rubidium calcium hydride (Rb2CaH4) (No. 139) by PET-MAD-S 1.6 (machine-learned potential) => volume 21.2 Å³ per atom [lab value: volume = 21.43 Å³/atom (diffraction)]
yttrium gallium nitride (Y2Ga5N7) (No. 166) by DFT (LDA) => hole mass (harmonic mean over directions) 0.697 m_e
Y2CoAgBi2 (R3m), -2% biaxial strain in the (0001) plane by rev-vdW-DF2 (remark: doubtful: the gap is so narrow that the bands may be crossed or inverted) => calculated band gap 0.07 eV
ordered Hf0.5Zr0.5O2 (No. 11) by DFT-PBE (remark: doubtful: the differences between the cells may be largely numerical noise or rounding) => mean electron effective mass 0.88 electron masses